Simulation summary

HfPbO4 in Cmmm / GW (G₀W₀@PBE) / calculated direct band gap: 1.730 eV
hexagonal yttrium orthoaluminate / HSE06@PBE / calculated direct band gap: 5.582 eV
Ga3AlN4 in R3m / DFT-r2SCAN / calculated direct band gap: 2.607 eV [experiment: Ga3AlN4 (alloy, P63mc): band gap 3.95 eV (film, 106 nm, 300 K, spectroscopic ellipsometry)]
GaIn$_3$Se$_4$ in P3m1, uniaxially strained by -1% along [11-20] / HSE06@PBE / calculated direct band gap: 1.060 eV
Cd2Zn3S4Se in R3m, -3.6% biaxial strain in the (0001) plane / DFT-PBEsol / calculated direct band gap: 0.458 eV
corundum-type indium oxide / DFT-HSE06 / calculated direct band gap: 2.727 eV [experiment: In2O3 (cubic, Ia-3): band gap 2.8 eV]
CaC2-type barium carbide / GW (G₀W₀@LDA) / calculated direct band gap: 4.256 eV
Zr3HfO8 in Amm2, -2% uniaxial strain along [100] / PW91 / calculated direct band gap: 4.081 eV
PdN$_6$H$_{12}$O$_4$ in C2/m, +2.4% biaxial strain parallel to (001) / rev-vdW-DF2 (remark: doubtful: the gap is so narrow that the bands may be crossed or inverted) / calculated direct band gap: 0.070 eV
LiCaPbNbO6 in F-43m / HSE06@PBE / calculated direct band gap: 3.872 eV
GeSi$_2$ in I-4m2, -0.5% biaxial strain parallel to (001) / DFT (LDA) / calculated direct band gap: 0.508 eV
alpha-quartz-type aluminum phosphate, under an applied pressure of 5 GPa / r2SCANh / calculated direct band gap: 7.747 eV
Ge$_3$HfO$_8$ in Immm, uniaxially strained by +1.5% along [010] / HSE06@PBE / calculated direct band gap: 3.286 eV
SnGeSi$_2$O$_8$ in Immm, lattice fixed to that of TiGeSi$_2$O$_8$ / DFT-HSE06 / calculated direct band gap: 5.146 eV
zinc-blende GaSb in F-43m, -4.5% biaxial strain in the (111) plane / DFT-HSE06 / calculated direct band gap: 0.450 eV [experiment: unstrained GaSb (zinc blende, F-43m): band gap 0.72 eV (300 K, optical absorption)]
GeSiS$_4$ in I-4, uniaxially strained by +1.5% along [001] / GW (G₀W₀@PBE) / calculated direct band gap: 3.977 eV
hexagonal InGaO3 in P63/mmc, -4.5% biaxial strain in the (11-20) plane / DFT (LDA) / calculated direct band gap: 2.271 eV [experiment: unstrained InGaO3 (β-Ga2O3 type, C2/m): band gap 3.3 eV (approximate)]
B2 cesium fluoride / GW (G₀W₀@PBE) / calculated direct band gap: 8.846 eV
SnCs$_2$Br$_3$I$_3$ in Fmm2, (001) in-plane biaxial strain of +2.25%, no out-of-plane cell relaxation / DFT-HSE06 / calculated direct band gap: 1.520 eV [experiment: unstrained SnCs2Br3I3 (cubic, Fm-3m): band gap 1.43 eV]
51R-SiC in R3m, +1.5% biaxial strain in the (0001) plane / mBJ / calculated direct band gap: 4.065 eV [experiment: unstrained SiC (3C, F-43m): smallest direct gap 5.8 eV (X5v-X1c critical point transition, assigned with band calculation, reflectivity)]
θ-alumina in C2/m, +1% biaxial strain parallel to (001) / HSE06@PBE / calculated direct band gap: 6.607 eV [experiment: unstrained Al2O3 (α (sapphire), R-3c): band gap 8.8 eV]
aluminum antimonide, lattice fixed to that of GaSb / PBE+D3 / calculated direct band gap: 1.498 eV [experiment: AlSb (F-43m): smallest direct gap 2.22 eV (single crystal, 300 K, p-type, electroreflectance)]
AlIn$_3$As$_4$ in R3m, (0001) in-plane biaxial strain of -2.4%, no out-of-plane cell relaxation / r2SCAN+rVV10 / calculated direct band gap: 0.702 eV
SnK$_4$S$_4$ in P-43m, -1.5% biaxial strain parallel to (001) / RPBE / calculated direct band gap: 1.956 eV